Measurements on Ga2Te3 (cubic, F-43m) find a density of 5.57 g/cm³ (298 K). With PBE+D3(BJ), we obtain for Ga2Te3 (space group R-3m) a mass density of 6.749 g/cm³, a mean nearest-neighbor separation of 2.792 angstrom, a lattice constant a of 4.072 angstrom, a unit-cell parameter c of 26.85 angstrom and an average of the 6 shortest interatomic distances from the Ga site of 2.852 angstrom. Calculations on Cd2Se3Zn (space group I-4m2) with DFT (PBE) yield a mass density of 5.279 g/cm³, a mean nearest-neighbor separation of 2.593 angstrom, a lattice constant a of 4.263 angstrom, a unit-cell parameter c of 18.25 angstrom and an average of the 4 shortest interatomic distances from the Se site of 2.620 angstrom. With DFT (PBEsol), we obtain for AuNiPdSn (space group P3m1) a mass density of 11.28 g/cm³, a mean nearest-neighbor separation of 2.507 angstrom, a lattice constant a of 3.990 angstrom, a unit-cell parameter c of 5.132 angstrom and an average of the 8 shortest interatomic distances from the Ni site of 2.518 angstrom. Calculations on KO6YZr2 (space group Amm2) with DFT (PBE) yield a mass density of 4.680 g/cm³, a mean nearest-neighbor separation of 2.150 angstrom, a lattice constant a of 8.321 angstrom, a cell length b of 5.794 angstrom, a unit-cell parameter c of 5.982 angstrom and a mean first-shell distance ⟨R⟩ for the K site of 2.895 angstrom. Measurements on BiLuPt (F-43m) find a = 6.58 Å (half-Heusler (MgAgAs type), single crystal, X-ray diffraction). Calculations on half-Heusler BiLuPt (space group F-43m) with DFT (r2SCAN) yield a mass density of 13.21 g/cm³, a mean nearest-neighbor separation of 2.870 angstrom, a lattice constant a of 6.628 angstrom and an average of the 8 shortest interatomic distances from the Pt site of 2.870 angstrom. With DFT (PBE), we obtain for GeHfSi3W3 (space group Pm) a mass density of 11.99 g/cm³, a mean nearest-neighbor separation of 2.538 angstrom, a lattice constant a of 4.892 angstrom, a cell length b of 4.207 angstrom, a unit-cell parameter c of 5.971 angstrom and an angle between the a and c axes of the conventional cell of 92.23 °. As measured, SrO (Fm-3m) has a density of 5.04 g/cm³. With PBE+D3(BJ), we obtain for strontia (space group P4/nmm) a mass density of 5.159 g/cm³, a mean nearest-neighbor separation of 2.438 angstrom, a lattice constant a of 4.419 angstrom, a unit-cell parameter c of 3.415 angstrom and an average of the 4 shortest interatomic distances from the Sr site of 2.438 angstrom. Calculations on AlHS2 (space group Pnma) with DFT (PBEsol) (remark: doubtful) yield a mass density of 2.379 g/cm³, a mean nearest-neighbor separation of 1.819 angstrom, a lattice constant a of 13.20 angstrom, a cell length b of 3.439 angstrom, a unit-cell parameter c of 5.664 angstrom and a mean first-shell distance ⟨R⟩ for the S site of 1.789 angstrom. With DFT (PBE), we obtain for MgRuSb2 (space group R3m) a mass density of 6.064 g/cm³, a mean nearest-neighbor separation of 2.679 angstrom, a lattice constant a of 4.243 angstrom, a unit-cell parameter c of 19.43 angstrom and a mean first-shell distance ⟨R⟩ for the Sb site of 2.750 angstrom. With PBE+D3(BJ), we obtain for Mo2S3Se (space group Pmn21) a mass density of 5.679 g/cm³, a mean nearest-neighbor separation of 2.419 angstrom, a lattice constant a of 3.179 angstrom, a cell length b of 12.28 angstrom and a unit-cell parameter c of 5.500 angstrom. With DFT (LDA), we obtain for Sr2HfZrO6 (space group I4/m) a mass density of 6.795 g/cm³, a mean nearest-neighbor separation of 2.155 angstrom, a lattice constant a of 5.666 angstrom, a unit-cell parameter c of 8.237 angstrom and an average of the 6 shortest interatomic distances from the Zr site of 2.069 angstrom. Calculations on Br3PbTl (space group Pm-3m) with DFT (PBEsol) yield a mass density of 5.473 g/cm³, a mean nearest-neighbor separation of 3.154 angstrom, a lattice constant a of 5.825 angstrom and an average of the 12 shortest interatomic distances from the Tl site of 4.119 angstrom. With DFT (PBEsol), we obtain for GeHf2O8Si (space group I-4) a mass density of 8.184 g/cm³, a mean nearest-neighbor separation of 1.786 angstrom and a lattice constant a of 4.779 angstrom. When CuGaS2 (I-42d) is measured, the density is 4.35 g/cm³ (gallite, calculated from X-ray cell) and a = 5.36 Å (298 K). With DFT (PBE), we obtain for gallite (copper gallium disulfide) a mass density of 4.213 g/cm³, a mean nearest-neighbor separation of 2.324 angstrom, a lattice constant a of 5.395 angstrom, a unit-cell parameter c of 10.69 angstrom and an average of the 4 shortest interatomic distances from the Ga site of 2.339 angstrom. With DFT (PBE), we obtain for C2GeSi (space group C2/m) a mass density of 4.553 g/cm³, a mean nearest-neighbor separation of 1.791 angstrom, a lattice constant a of 9.341 angstrom, a cell length b of 2.790 angstrom, a unit-cell parameter c of 7.005 angstrom and an angle between the a and c axes of the conventional cell of 94.65 °. Calculations on Al2As2BiIn (space group P3m1) with DFT (r2SCAN) yield a mass density of 5.312 g/cm³, a mean nearest-neighbor separation of 2.569 angstrom, a lattice constant a of 4.238 angstrom, a unit-cell parameter c of 10.61 angstrom and an average of the 4 shortest interatomic distances from the Bi site of 2.772 angstrom.